Calculated properties

| formula | symmetry | system | functional | remark | result | experiment |
|---|---|---|---|---|---|---|
| rock-salt SrTe | Fm-3m | -3% uniaxial strain along [001] | PBEsol | - | E$_{strain}$ 9.896 meV per atom; uniaxial stress (+ tensile, − compressive) -3.059 GPa | - |
| IrO2 | P42/mnm | at 1.5 GPa | PBEsol | - | density of states N(E) averaged over approximately E$_F$ ± 0.2 eV 0.464 states/eV per atom; direction-averaged Drude plasma frequency 3.979 eV; free-carrier plasma energy in the ab plane 4.295 eV; c-axis unscreened plasma energy 3.256 eV; ρ$_{0λ}$ averaged over transport directions 11.77 10⁻¹⁶ Ω m²; ab-plane ρ × λ 10.52 10⁻¹⁶ Ω m² | - |
| Ga2InN3 | P3m1 | - | LDA | - | cell volume per atom 12.5 A^3/atom | - |
| HfTiC | R3m, No. 160 | - | PBEsol | - | lowest Γ-point phonon frequency excluding acoustic modes (imaginary reported as negative) 212.7 cm^-1; basal-plane ρ$_e$-ph at room temperature 21.86 uOhm cm; phonon-limited resistivity along the c axis at room temperature 39.38 uOhm cm; electron-phonon coupling strength λ 0.349; electron mean free path λ (300 K) 5.737 nm | - |
| K$_4$ZnAs$_2$ | R$\bar{3}$m, No. 166 | at 1.5 GPa | PBEsol | - | cell volume per atom 32.7 A^3/atom | K4ZnAs2 (R-3m) at ambient pressure: volume 36.67 Å³/atom (293 K, diffraction) |
| NbC | P$\bar{6}$m2, No. 187 | on the lattice of MoC | r2SCAN | - | bulk resistivity at room temperature 42.9 uOhm cm | unstrained NbC (cubic, Fm-3m): resistivity 51.1 μΩ cm |
| ScGaAlN$_3$ | P3m1, No. 156 | - | PBEsol | without LO-TO splitting | ω$_{max}$(Γ) 704 cm^-1 | - |
| rock-salt CaS | Fm-3m | at 1 GPa | PBE+D3(BJ) | - | cell volume per atom 22.0 A^3/atom | CaS (Fm-3m) at ambient pressure: volume 23.03 Å³/atom (diffraction) |
| cristobalite-like GeSe$_2$ | I$\bar{4}$2d, No. 122 | - | PBE | - | calculated band-gap energy 1.60 eV | GeSe2 (amorphous, glass): optical gap 2.24 eV (approximate) |
| Ag | Fm-3m | at 6 GPa | GFN1-xTB (tight binding) | - | cell volume per atom 18.0 A^3/atom | Ag (Fm-3m) at ambient pressure: volume 17.05 Å³/atom (293 K, diffraction) |
| B2 WMo | - | - | EAM (force field) | - | cell volume per atom 15.9 A^3/atom | - |
| MgZnO$_2$ | P4/mmm, No. 123 | +2.4% biaxial strain in the (001) plane | PBEsol | - | average electron effective mass 0.23 mₑ | - |